Calculated properties

crystal & space group & system & theory & remark & result & observed \\
\hline
CdZnS2 & Ima2 & -4.5% biaxial strain in the (100) plane, other dimensions held & r²SCAN & - & hole mass (harmonic mean over directions) 0.442 m_e; energy relative to the unstrained cell 49.99 meV/atom; mean in-plane stress, positive in tension -8.323 GPa & - \\
YGaN2 & P3m1 & - & r²SCAN & doubtful & hole mass (harmonic mean over directions) 1.691 m_e & - \\
trigonal LuGdO3 & P3m1 & - & GGA-PBEsol & - & hole mass (harmonic mean over directions) 0.899 m_e; largest spin moment on one atom 6.772 μB & - \\
rhombohedral Ga5PAs4 & R3m & - & GGA-PBEsol & - & hole mass (harmonic mean over directions) 0.072 m_e & - \\
cubic CsPbCl3 & Pm-3m & - & r²SCAN & - & hole mass (harmonic mean over directions) 0.215 m_e & - \\
orthorhombic CaZn3O4 & Amm2 & - & mBJ & doubtful & hole mass (harmonic mean over directions) 1.772 m_e & - \\
hexagonal InAlO3 & P63/mmc & - & PBE+D3(BJ) & - & hole mass (harmonic mean over directions) 1.480 m_e & - \\
rutile GeO2 & - & - & LAK & - & hole mass (harmonic mean over directions) 1.372 m_e & - \\
tetragonal LaYLu2O6 & P4/mmm & - & GGA-PBEsol & - & hole mass (harmonic mean over directions) 0.792 m_e & - \\
monoclinic Mg6CdZnSe8 & C2/m & - & SCAN & doubtful & hole mass (harmonic mean over directions) 0.688 m_e & - \\
4H-SiC & - & -1.5% equibiaxial strain in (0001) & GGA-PBE & - & hole mass (harmonic mean over directions) 0.726 m_e; energy relative to the unstrained cell 8.948 meV/atom; mean in-plane stress, positive in tension -9.288 GPa & unstrained SiC (4H, P63mc): hole mass = 1 m_e (density-of-states) \\
tetragonal BaCaSn2O6 & P4/mmm & - & DFT-LDA & doubtful & hole mass (harmonic mean over directions) 1.033 m_e & - \\
CrMoO6 & P21/m & -0.75% biaxial strain in the (001) plane & rev-vdW-DF2 & - & hole mass (harmonic mean over directions) 1.877 m_e; energy relative to the unstrained cell 0.617 meV/atom; mean in-plane stress, positive in tension -0.944 GPa & - \\
Al3PAs2 & Imm2 & - & GGA-PBEsol & - & hole mass (harmonic mean over directions) 0.271 m_e; shear modulus (Hill average) 41.48 GPa; Young's modulus (Hill average) 105.5 GPa; Poisson's ratio (Hill average) 0.272; Vickers hardness (empirical estimate) 6.263 GPa & - \\
tetragonal Sr3Ti2HfO9 & P4/mmm & +1.5% equibiaxial strain in (001) & GGA-PBE & doubtful & hole mass (harmonic mean over directions) 1.327 m_e & - \\
hexagonal WMoS4 & P-6m2 & +2.4% equibiaxial strain in (0001) & r²SCAN & - & hole mass (harmonic mean over directions) 0.570 m_e & - \\
rhombohedral Lu2S3 & R-3c & - & GGA-PBEsol & - & hole mass (harmonic mean over directions) 0.495 m_e & - \\
tetragonal SrZrO2Br2 & P4mm & - & GLLB-SC & doubtful & hole mass (harmonic mean over directions) 1.598 m_e & - \\
orthorhombic CrSBr & Pmmn & - & r²SCAN & - & hole mass (harmonic mean over directions) 1.057 m_e; largest spin moment on one atom 2.822 μB & ordered moment = 3.09 μB (orthorhombic FeOCl-type, for Cr, 1.8 K, neutron powder diffraction) \\
tetragonal CO2 & I-4m2 & - & GGA-PBE & doubtful & hole mass (harmonic mean over directions) 2.175 m_e & - \\
cubic Rb4Ca3CdCl12 & Im-3m & - & GGA-PBEsol & doubtful & hole mass (harmonic mean over directions) 1.525 m_e & - \\
HfZrO4 & P21 & - & GGA-PBEsol & doubtful & hole mass (harmonic mean over directions) 2.622 m_e & - \\
tetragonal RbKNb2O6 & P4/mmm & +0.8% strain applied along the [001] axis & r²SCAN & doubtful & hole mass (harmonic mean over directions) 1.470 m_e & - \\
monoclinic W2Mo2SeS7 & Cm & - & GFN1-xTB (tight binding) & - & hole mass (harmonic mean over directions) 0.769 m_e; shear modulus (Hill average) 31.12 GPa; Young's modulus (Hill average) 79.20 GPa; Poisson's ratio (Hill average) 0.272 & - \\
orthorhombic In5P2As3 & Imm2 & - & r²SCAN & - & hole mass (harmonic mean over directions) 0.085 m_e & - \\
triclinic NaMnO2 & P-1 & - & r²SCAN & doubtful & hole mass (harmonic mean over directions) 2.739 m_e & - \\
Mo2TeS3 & Cm & +2% uniaxial strain along [001] & PBE+D3(BJ) & - & hole mass (harmonic mean over directions) 0.879 m_e; energy relative to the unstrained cell 3.971 meV/atom; uniaxial stress, positive in tension 3.459 GPa & - \\
In2SbBr & - & two-dimensional structure, constrained to the In2SbCl lattice & GGA-PBEsol & doubtful & hole mass (harmonic mean over directions) 0.710 m_e & - \\
monoclinic ScAlB2N4 & Pm & - & GGA-PBE & doubtful & hole mass (harmonic mean over directions) 1.311 m_e & - \\
hexagonal Cu2InGaO4 & P-6m2 & - & BLYP+D3(BJ) & doubtful & hole mass (harmonic mean over directions) 3.606 m_e & - \\
monoclinic InGaAl2O6 & Cm & -0.5% equibiaxial strain in (001) & GGA-PBE & - & hole mass (harmonic mean over directions) 4.678 m_e; energy relative to the unstrained cell 0.498 meV/atom; mean in-plane stress, positive in tension -1.153 GPa & - \\
monoclinic BiSbSe3 & Cc & - & WC & doubtful: the gap is so narrow that the bands may be inverted & hole mass (harmonic mean over directions) 0.517 m_e & - \\